Compound  Symmetry  measured  Theory  Remark  Net magnetic moment [μB/atom]
Heusler Ni2HfAl  Fm-3m  -  AM05  -  0.0
iron(II) bromide (FeBr2)  P-3m1  saturation moment per atom = 1.416 μB (in a saturating field, 4.2 K, magnetization above the metamagnetic transition at 3.15 T)  r2SCAN  in its own antiferromagnetic order  0.0